First-principles data

formula, symmetry, case, functional, remark, top zone-centre optical mode [1/cm], expt.
Ta1 W2, "I4/mmm, no. 139", -, PET-OMAD-S (machine-learned potential), without LO-TO splitting, 197, -
F1 Sb1 Sr1 Zn1, "P4/nmm, no. 129", -, PET-OMAD-S (machine-learned potential), without LO-TO splitting, 254, -
Al2 Ga1 N2 P1, "Cm, no. 8", -, PBEsol, without LO-TO splitting, 673, -
hcp Ag, P63/mmc, -, LDA, without LO-TO splitting, 204, -
antifluorite potassium oxide, -, -, PET-OMAD-S (machine-learned potential), without LO-TO splitting, 196, -
AuPd2CuSn2, P-3m1, -, PBEsol, without LO-TO splitting, 177, -
Al1 N4 Sc1 Y2, "Cmmm, no. 65", -, PET-OMAD-S (machine-learned potential), without LO-TO splitting, 676, -
hexagonal hafnium diboride, -, under 7.5 GPa pressure, PBEsol, without LO-TO splitting, 849, -
wurtzite zinc oxide, -, -, PBEsol, without LO-TO splitting, 532, "highest zone-centre phonon 551.7 cm⁻¹ (single crystal, 10 K, inelastic neutron scattering)"
fluorite-type PtGa2, -, -, PET-OMat-S (machine-learned potential), without LO-TO splitting, 151, -
hexagonal nickel(II) sulfide, -, -, PET-OMat-S (machine-learned potential), without LO-TO splitting, 245, NiS (R3m): highest zone-centre phonon 370 cm⁻¹ (Raman)
antifluorite lithium oxide, -, +0.75% shear deformation between [001] and [110], PET-OMat-S (machine-learned potential), without LO-TO splitting, 527, "unstrained Li2O (antifluorite, Fm-3m): highest zone-centre phonon 520 cm⁻¹ (powder, Raman spectroscopy)"
fluorite-type cobalt disilicide, "Fm-3m, no. 225", "+1.5% strain along the [001] axis, no transverse cell relaxation", PBE+rVV10L, without LO-TO splitting, 326, -
Ti2MoCN2, I4/mmm, -, r2SCAN, without LO-TO splitting, 625, -
elpasolite cesium silver antimony chloride, -, (111) in-plane biaxial strain of +2.4%, PBEsol, without LO-TO splitting, 261, "unstrained Cs2AgSbCl6 (Fm-3m): highest zone-centre phonon 288 cm⁻¹ (powder, Raman)"
B2 MgAg, "Pm-3m, no. 221", -, PBEsol, without LO-TO splitting, 210, -
defect chalcopyrite cadmium thiogallate, "I-4, no. 82", under 3 GPa pressure, PBEsol, without LO-TO splitting, 383, "CdGa2S4 (I-4) at ambient pressure: highest zone-centre phonon 363 cm⁻¹ (single crystal, room-temperature Raman)"
CsCl-type LiAg, -, -, PBEsol, without LO-TO splitting, 339, -
half-Heusler MgPdSb, -, -, PBEsol, without LO-TO splitting, 226, -
Tl, P63/mmc, at 1 GPa, PBEsol, without LO-TO splitting, 94, -
Li2RhGa, F-43m, -, PBEsol, without LO-TO splitting, 444, -
hcp ruthenium, "P6_3/mmc, no. 194", -, EAM (force field), without LO-TO splitting, 318, -
C2 Hf1 N1 Ti2, "I4mm, no. 107", -, PET-OMat-S (machine-learned potential), without LO-TO splitting, 674, -
Ir2 Sr1, "Fd-3m, no. 227", -, PET-OMAD-S (machine-learned potential), without LO-TO splitting, 192, -
Ag1 Bi1 Mg1, "F-43m, no. 216", -, PET-OMAD-S (machine-learned potential), without LO-TO splitting, 158, -
zinc-blende beryllium selenide, "F-43m, no. 216", under 12 GPa pressure, PET-OMAD-S (machine-learned potential), without LO-TO splitting, 604, "BeSe (F-43m): highest zone-centre phonon 501 cm⁻¹ (film, Raman scattering)"
WAlB, Cmcm, -, PBEsol, without LO-TO splitting, 750, -
calcium carbide, "I4/mmm, no. 139", (100) in-plane biaxial strain of +1.6%, PBEsol, without LO-TO splitting, 1862, unstrained CaC2 (I4/mmm): highest zone-centre phonon 1858 cm⁻¹ (Raman)
half-Heusler TaFeSb, F-43m, -, WC, without LO-TO splitting, 277, -
zinc-blende indium phosphide, -, under 2 GPa pressure, PBEsol, without LO-TO splitting, 307, "InP (zinc blende (B3), F-43m) at ambient pressure: highest zone-centre phonon 306.9 cm⁻¹ (confocal micro-Raman)"
B2 PdCu, "Pm-3m, no. 221", -, PET-OMAD-S (machine-learned potential), without LO-TO splitting, 220, -
Al2 Ir1 Li1, "Fm-3m, no. 225", -, PET-OMAD-S (machine-learned potential), without LO-TO splitting, 433, -